Within MS-B86bl, monoclinic W₂S₂SeTe (No. 8) is found to have a directional harmonic mean hole mass ⟨1/m_h*⟩⁻¹ of 1.000 m_e.

Ba2SrLu4O9 (R3) was studied in DFT (r2SCAN), where its directional harmonic mean hole mass ⟨1/m_h*⟩⁻¹ equals 1.164 m_e and its energy of mixing ΔE_mix (reference states: Ba₃Lu₄O₉ and Sr₃Lu₄O₉, both in space group R3) equals -11.02 meV atom⁻¹.

Within rVV10, a 2D sheet of trigonal cobalt nickel telluride (Co₂NiTe₆) (No. 162) (2 layers) is found to have a near-Fermi-level density of states (DOS, window half-width ≈ 0.2 eV) of 0.509 states/eV per atom.

orthorhombic silver aluminum sulfide (AgAlS₂) (No. 33) was studied in DFT-PBEsol, where its computed energy band gap equals 1.98 eV. In experiments on AgAlS2 (I-42d), the band gap is 3.13 eV (single crystal, room-temperature gap).

Within DFT (r2SCAN), a neutral missing Sc atom (V_Sc) (14-fold site) in rhombohedral intermetallic Sc₄Zn₃Al (No. 166) (32-atom cell) is found to have a near-Fermi-level density of states (DOS, window half-width ≈ 0.4 eV) of 0.692 states/eV per atom.

Within DFT-PBEsol, a neutral Cu-on-Al antisite in CrCuAl (P4/nmm) (24-atom cell, from the pure elements) is found to have a defect formation enthalpy ΔH_f of 0.97 eV.

tetragonal intermetallic Mg₅PdAg₄(110) surface (No. 123) (9.2 Å film) was studied in DFT-PBEsol, where its near-Fermi-level density of states (DOS, window half-width ≈ 0.2 eV) equals 0.449 states/eV per atom.

Ga incorporated on the Mo sublattice (Ga_Mo) in WC-type MoC (1 in 18) was studied in DFT (r2SCAN), where its energy of substitution equals 4.28 eV.

Ba2MnO3 (C2/c) was studied in r2SCAN+rVV10 (remark: not the ground state), where its maximum local spin moment equals 4.007 μB.

A neutral missing O atom (Va_O) (site 8 of 8) in monoclinic niobium vanadium oxide (NbV₃O₈) (No. 6) (24-atom cell) was studied in DFT-PBEsol, where its near-Fermi-level density of states (DOS, window half-width ≈ 0.4 eV) equals 0.386 states/eV per atom, its electron spin polarization in an energy window around E_F equals 65.94 %, its net spin magnetisation per cell equals 7.927 μB and its maximum local spin moment equals 1.112 μB.

tetragonal intermetallic BaAu₂GaAl(100) surface (No. 129) (4.6 Å film) was studied in MACE-MPA-0 (machine-learned potential), where its surface energy per unit area equals 0.58 J/m².

Within DFT-PBEsol, monoclinic Sc₄BiTe₂Se (No. 10) is found to have a near-Fermi-level density of states (DOS, window half-width ≈ 0.4 eV) of 0.556 states/eV per atom.